- manganese titanium fluoride (MnTiF6) [No. 225], uniaxially strained by -2% along [111]: r²SCAN largest atomic spin magnetic moment 4.400 μB, ΔE vs. the undeformed cell 0.794 meV/atom, uniaxial tensile stress (negative in compression) -0.803 GPa
- potassium gadolinium telluride (KGdTe2) [No. 166], uniaxially strained by +1.6% along [0001]: GGA-PBEsol largest atomic spin magnetic moment 6.955 μB, ΔE vs. the undeformed cell 0.968 meV/atom, uniaxial tensile stress (negative in compression) 0.560 GPa
- TlMoOCl4 [No. 5], ε_biax = +1.5% in the (100) plane, all other strains zero: r²SCAN+rVV10 largest atomic spin magnetic moment 0.466 μB, ΔE vs. the undeformed cell 1.910 meV/atom, mean in-plane stress (negative in compression) 0.820 GPa
- cesium potassium copper fluoride (Cs2KCuF6) [No. 225], -1.6% biaxial strain parallel to (111): HSE largest atomic spin magnetic moment 1.302 μB, ΔE vs. the undeformed cell 1.763 meV/atom, mean in-plane stress (negative in compression) -0.982 GPa
- NaTbO2 [I41/amd]: HISS largest atomic spin magnetic moment 5.903 μB
- calcium magnesium vanadium iodide (CaMgVI6) [No. 149], -1% biaxial strain parallel to (0001): LDA largest atomic spin magnetic moment 2.473 μB
- strontium copper palladium chloride (Sr2CuPdCl8) [No. 69]: r²SCAN (remark: not the ground state; doubtful: two programs disagree under PBEsol) largest atomic spin magnetic moment 0.577 μB
- barium lanthanum ruthenium oxide (Ba2LaRuO6) [No. 2], +0.5% biaxial strain parallel to (100): r²SCAN+rVV10 (remark: not the ground state) largest atomic spin magnetic moment 1.815 μB, ΔE vs. the undeformed cell 0.439 meV/atom, mean in-plane stress (negative in compression) 0.897 GPa; vs experiment: unstrained Ba2LaRuO6 (P-1): ordered moment 1.96 μB (powder, for Ru, neutron diffraction)
- Na2LiCe3S6 [C2/m]: HSE03 largest atomic spin magnetic moment 0.981 μB
- calcium lanthanum ruthenium oxide (Ca2LaRuO6) [No. 2]: GGA-PBEsol (remark: not the ground state) largest atomic spin magnetic moment 1.674 μB
- titanium iron sulfide (TiFe4S4) [No. 87]: HSE (remark: doubtful) largest atomic spin magnetic moment 3.173 μB
- barium iridium zinc oxide (Ba2IrZnO6) [No. 225], +1% biaxial strain parallel to (001): HSE (remark: not the ground state) largest atomic spin magnetic moment 1.404 μB, ΔE vs. the undeformed cell 1.326 meV/atom, mean in-plane stress (negative in compression) 1.573 GPa
- Mn2La2O3Te2 [No. 139]: TPSS largest atomic spin magnetic moment 4.143 μB
- Cu3V2O8 [P-1]: PBEsol+SOC largest atomic spin magnetic moment 0.567 μB, maximum absolute m_orb over all atomic sites 0.078 μB
- MnZnSe2 [P-4m2]: LDA largest atomic spin magnetic moment 3.812 μB
- Ti3RhCo2 intermetallic [No. 123]: LDA (remark: doubtful) largest atomic spin magnetic moment 0.000 μB
- scheelite-type VErO4: r²SCAN largest atomic spin magnetic moment 2.961 μB
- MgV2Te4 [C2/m]: GGA-PBEsol largest atomic spin magnetic moment 1.986 μB
- copper vanadium oxide (CuV2O6) [No. 2], uniaxially strained by +0.5% along [001]: rev-vdW-DF2+U largest atomic spin magnetic moment 0.750 μB; vs experiment: unstrained CuV2O6 (triclinic, P-1): ordered moment 0.7 μB (for Cu, 0 K, powder neutron diffraction with NMR extrapolation)
- rubidium chromium fluoride (RbCrF6) [No. 148]: LDA largest atomic spin magnetic moment 0.936 μB
- indium manganese mercury fluoride (In2MnHgF6) [No. 225]: PBEsol+SOC largest atomic spin magnetic moment 2.791 μB, maximum absolute m_orb over all atomic sites 0.021 μB
- CoBaSiO6 [No. 149], same cell size and shape as BaIrSiO6: MN15-L largest atomic spin magnetic moment 2.463 μB
- sodium chromium titanium sulfide (NaCrTiS4) [No. 8], at a pressure of 10 GPa: HSE largest atomic spin magnetic moment 2.817 μB
- magnesium vanadium oxide (Mg5VO6) [No. 12]: r²SCAN largest atomic spin magnetic moment 2.374 μB